PET-OMat-S (machine-learned potential) run on rhombohedral GaAl2BP4 (R3m) finished: average volume per atom = 18.5 A^3/atom
HSE run on Sr2TiSnO6 (C2/m) finished: average volume per atom = 12.5 A^3/atom
r²SCAN run on tetragonal Ru2CoAl3 (P4/mmm) finished: D_calc = 7.471 g/cc, average distance from each atom to its closest neighbor = 2.533 Å, lattice parameter along the a axis = 2.940 Å, c-axis lattice parameter = 8.793 Å, average Ru-site bond length (14 nearest neighbors) = 2.726 Å
r²SCAN run on cubic TiTaCr4 (F-43m), under biaxial strain of +1% in the (110) plane finished: DOS near EF (about ±0.2 eV) = 0.568 states/eV per atom, strain-induced change in total energy = 3.059 meV per atom, direction-averaged in-plane stress σip (positive for tension) = 3.605 GPa
GGA-PBEsol run on hexagonal KSrCO3F (P-6m2) finished: C33 = 107.7 GPa, C44 = 15.86 GPa, VRH Poisson's ratio = 0.298, polycrystalline longitudinal sound velocity = 5.085 km/s, transverse elastic wave velocity in the polycrystal = 2.725 km/s, ΘD (elastic) = 360.1 K
GGA-PBEsol run on hexagonal NbW4MoC6 (P-6m2) (remark: without LO-TO splitting) finished: highest phonon wavenumber at q = 0 (without LO–TO splitting) = 746 1/cm
GGA-PBEsol run on monoclinic Sr3Ca5As4 (C2) finished: average volume per atom = 28.4 A^3/atom
HSE run on tetragonal Ag2BiGaTe4 (I-4) finished: calculated VBM–CBM gap = 1.19 eV
WC run on antifluorite Mg2Si finished: average volume per atom = 21.1 A^3/atom; vs measured: volume = 21.22 Å³/atom (diffraction)
DFT-LDA run on trigonal In3NAs2 (P3m1) finished: min. optical phonon freq. at Γ (imag. as negative) = 35.09 1/cm
HSE run on trigonal InAl5As3P3 (P3m1), under biaxial strain of -3% in the (0001) plane finished: calculated VBM–CBM gap = 0.81 eV
r²SCAN run on ilmenite CdSnO3 (R-3), -1.5% uniaxial strain parallel to [11-20] finished: strain-induced change in total energy = 1.609 meV per atom, σ (uniaxial, tension positive) = -2.605 GPa